{"compound": "AgInTe2", "space_group": "I-42d", "method": "PBE+D3(BJ)", "mean atomic volume [Å^3/atom]": 33.2, "experimental value": "volume 33.02 Å³/atom (diffraction)"}
{"compound": "In2SeS", "space_group": "No. 156", "system": "2D sheet, layer count 3", "method": "HSE06@PBE", "calculated Eg (direct) [eV]": 1.575}
{"compound": "TaMoS2Te2", "space_group": "No. 187", "system": "Se_{S} defect, sublattice concentration 1/8", "method": "r2SCAN", "density of electronic states g(E) within roughly 0.4 eV on either side of the Fermi level [states/eV per atom]": 0.447}
{"compound": "Mg3SSe2", "space_group": "No. 156", "system": "(11-20)-oriented surface, 4.2 Å thick", "method": "HSE06@PBE", "VBM depth below vacuum [eV]": 7.11}
{"compound": "Al2InGa3Sb6", "space_group": "No. 157", "system": "(10-10)-oriented surface, 13.1 Å thick", "method": "HSE06", "VBM depth below vacuum [eV]": 5.09}
{"compound": "NaAg3Li4Se4", "space_group": "No. 215", "method": "PET-OMat-S (machine-learned potential)", "formation enthalpy [eV atom⁻¹]": -0.78}
{"compound": "CdHgSSe", "space_group": "R3m", "method": "HSE06", "calculated bandgap energy [eV]": 0.73}
{"compound": "In2Ga3AlAs6", "space_group": "No. 8", "system": "neutral Ga_{In} defect (site 1 of 2), supercell of 36 atoms", "method": "HSE06+D3(BJ)", "calculated widest band gap in the vicinity of the Fermi level [eV]": 1.199, "calculated gap between the highest occupied and lowest unoccupied levels [eV]": 1.199}
{"compound": "Al6P5As", "space_group": "No. 156", "system": "neutral v_{Al} defect (site 3 of 6), supercell of 48 atoms", "method": "vdW-DF-C09", "remark": "doubtful: the moment doesn't fit the electron count, so bands are partly filled on this k-mesh", "net spin magnetization integrated over the cell [μ_B]": 1.201, "largest on-site spin moment [μ_B]": 0.420}
{"compound": "CaAl2Ge2", "space_group": "P-3m1", "system": "Ga substituting for Al, 1 in 12", "method": "PBE", "density of electronic states g(E) within roughly 0.4 eV on either side of the Fermi level [states/eV per atom]": 0.131}
{"compound": "berndtite (tin(IV) sulfide)", "space_group": "No. 164", "method": "PBE+D3(BJ)", "hole eff. mass (directional harmonic avg.) [mₑ]": 0.722}
{"compound": "palladium", "system": "neutral Pd_{i} defect, vs. pure elements, 27 atoms/cell", "method": "RPBE", "remark": "doubtful: it includes the strain energy of another functional's geometry", "defect formation energy [eV]": 7.31}
{"compound": "Ga2AlSb3", "space_group": "Imm2", "system": "(100) surface, 6.6 Å film", "method": "PBE", "surface energy γ [J/m²]": 0.50}
{"compound": "rutile-type zirconium oxide", "space_group": "No. 136", "method": "PBE", "formation enthalpy [eV atom⁻¹]": -3.42, "experimental value": "ZrO2 (baddeleyite, P21/c): formation enthalpy -1097.5 kJ/mol, or -3.7915 eV/atom (298.15 K)"}
{"compound": "Pb3SSeTe", "space_group": "No. 107", "system": "(100)-oriented surface, 4.4 Å thick", "method": "PBEsol", "surface energy γ [J/m²]": 0.22}
{"compound": "Na3Cl2I", "space_group": "P-3m1", "system": "Se substituting for I, under +2.4% of biaxial strain in the (0001) plane (on the ordered crystal's own axes), 1 in 4", "method": "HSEsol", "calculated widest band gap in the vicinity of the Fermi level [eV]": 2.955, "calculated gap between the highest occupied and lowest unoccupied levels [eV]": 0.000, "largest on-site spin moment [μ_B]": 0.497}
{"compound": "IrMoO5", "space_group": "Amm2", "system": "neutral Mo vacancy, under +1.2% of biaxial strain in the (001) plane (on the ordered crystal's own axes), 28-atom cell", "method": "PBEsol", "density of electronic states g(E) within roughly 0.4 eV on either side of the Fermi level [states/eV per atom]": 0.484}
{"compound": "Sn2PtS4Se2", "space_group": "P-3m1", "system": "neutral S vacancy (next to 3 Pt), 36-atom cell, from the pure elements", "method": "LDA", "remark": "doubtful: it includes the strain energy of another functional's geometry", "defect formation energy [eV]": 2.59}
{"compound": "SnGeO4", "space_group": "No. 65", "system": "(010)-oriented surface, 10.0 Å thick", "method": "vdW-DF2", "electron affinity (EA) [eV]": 6.73}
{"compound": "Hg3Cd2SeTe4", "space_group": "Cm", "method": "r2SCAN", "mean atomic volume [Å^3/atom]": 34.1}
{"compound": "Ga4SbP3", "space_group": "No. 215", "method": "WC", "formation enthalpy [eV atom⁻¹]": -0.27}
{"compound": "hafnium metal", "space_group": "No. 225", "system": "(110)-oriented surface, 14.0 Å thick", "method": "rSCAN", "density of electronic states g(E) within roughly 0.2 eV on either side of the Fermi level [states/eV per atom]": 1.201}
{"compound": "Pb2ZrTiO6", "space_group": "Pm", "system": "F substituting for O (next to 2 Zr), 1 in 18", "method": "AM05", "remark": "doubtful: it includes the strain energy of another functional's geometry", "substitutional energy [eV]": -0.13}
{"compound": "Pt3S2Se4", "space_group": "No. 12", "system": "neutral Se_{S} defect, vs. pure elements, 27 atoms/cell", "method": "LDA", "remark": "doubtful: it includes the strain energy of another functional's geometry", "defect formation energy [eV]": 0.33}
{"compound": "MgZn2O3", "space_group": "P3m1", "system": "(11-20) surface, 4.9 Å film", "method": "HSEsol", "VBM depth below vacuum [eV]": 6.73}
{"compound": "SnGe4SeTe4", "space_group": "No. 8", "system": "neutral v_{Ge} defect (site 4 of 4), supercell of 30 atoms", "method": "r2SCAN+rVV10", "calculated widest band gap in the vicinity of the Fermi level [eV]": 0.929, "calculated gap between the highest occupied and lowest unoccupied levels [eV]": 0.000}
{"compound": "copper", "system": "(001)-oriented slab, about 11 Å thick, with cobalt in place of the outermost copper", "method": "WC", "magnetic moment per atom [μB/atom]": 0.62}
{"compound": "In5GaSe6", "space_group": "Cm", "system": "sheet, 1 layer", "method": "HSE06@PBE", "calculated Eg (direct) [eV]": 2.426}
{"compound": "HfSn3C4", "space_group": "No. 215", "system": "neutral v_{Sn} defect, vs. pure elements, 32 atoms/cell", "method": "MACE-MPA-0 (machine-learned potential)", "defect formation energy [eV]": 4.35}
{"compound": "tantalum metal", "system": "(111)-oriented slab, about 10 Å thick, with niobium in place of the outermost tantalum", "method": "r2SCAN", "workfunction [eV]": 3.71}
{"compound": "Nb2RuPt", "space_group": "No. 123", "system": "(110)-oriented surface, 8.1 Å thick", "method": "r2SCAN", "average nearest-neighbor distance [Å]": 2.666, "height difference between the highest and lowest nuclei in the film [Å]": 6.097, "shortest nearest-neighbor distance [Å]": 2.590}
{"compound": "ZrWS3Se", "space_group": "P3m1", "system": "neutral S-on-Se antisite, 24-atom cell, from the pure elements", "method": "PBE", "remark": "doubtful: it includes the strain energy of another functional's geometry", "defect formation energy [eV]": -0.53}